ZnPt3Ti2 (space group C2/m)
functional: GGA-PBEsol
volume per atom: 14.6 Å^3/atom

ε-SnAg3 (space group Pmmn)
functional: GGA-PBEsol
volume per atom: 18.2 Å^3/atom
experiment: volume = 18.49 Å³/atom (diffraction)

Sn2Au2Sr (space group P21/m)
functional: r²SCAN
volume per atom: 25.2 Å^3/atom

Zr2N (space group P-3m1)
functional: PET-OMat-S (machine-learned potential)
volume per atom: 16.4 Å^3/atom

Sn3HfBa4O12 (space group R-3m)
functional: MACE-MPA-0 (machine-learned potential)
volume per atom: 15.7 Å^3/atom

Ca4GeTeSe4 (space group I4/m)
functional: GGA-PBEsol
volume per atom: 25.8 Å^3/atom

Hf2N2Se (space group P-3m1)
functional: PET-OMat-S (machine-learned potential)
volume per atom: 15.1 Å^3/atom

Zr2AuZn (space group P4/mmm)
functional: PET-MAD-S 1.6 (machine-learned potential)
volume per atom: 19.0 Å^3/atom

PdRbCsH2 (space group Cmcm)
functional: HSE
volume per atom: 26.1 Å^3/atom

Zr6HfSc (space group Amm2)
functional: r²SCAN
volume per atom: 23.4 Å^3/atom

V8Ti3ZrN4 (space group I4mm)
functional: r²SCAN
volume per atom: 12.1 Å^3/atom

1T-Ta2CS2
functional: r²SCAN+D3(BJ)
volume per atom: 15.9 Å^3/atom

Ga2In2V (space group Fmmm)
functional: MACE-MPA-0 (machine-learned potential)
volume per atom: 22.0 Å^3/atom

Rb2P2MnS6 (space group P21/c)
functional: r²SCAN
volume per atom: 26.3 Å^3/atom
experiment: volume = 25.81 Å³/atom (293 K, diffraction)

PtNb2S4Se2 (space group C2/m)
functional: rVV10
volume per atom: 20.9 Å^3/atom

SrSeO4 (space group P21/c)
functional: HSE
volume per atom: 14.8 Å^3/atom
experiment: volume = 14.52 Å³/atom (diffraction)

GaFe2Ti3 (space group P4/mmm)
functional: r²SCAN
volume per atom: 13.6 Å^3/atom

Cr2C (space group Fddd)
functional: PET-OMat-S (machine-learned potential)
volume per atom: 8.9 Å^3/atom

Ga2Co3Fe (space group P4/mmm)
functional: PET-OMat-S (machine-learned potential)
volume per atom: 11.9 Å^3/atom

Ni3Pd2GeSi3 (space group Amm2)
functional: PET-OMat-S (machine-learned potential)
volume per atom: 13.2 Å^3/atom

Rh8WV3 (space group C2/m)
functional: GGA-PBEsol
remark: doubtful: it relaxed to a cell whose proportions differ from the given one's by over 8%
volume per atom: 13.6 Å^3/atom

Tl4Ca4S4Br3Cl (space group R3m)
functional: rev-vdW-DF2
volume per atom: 28.9 Å^3/atom

Au9MnTa2 (space group P4/mmm)
functional: GGA-PBEsol
volume per atom: 17.1 Å^3/atom

Zn2HgTe3 (space group Imm2)
functional: r²SCAN
volume per atom: 30.7 Å^3/atom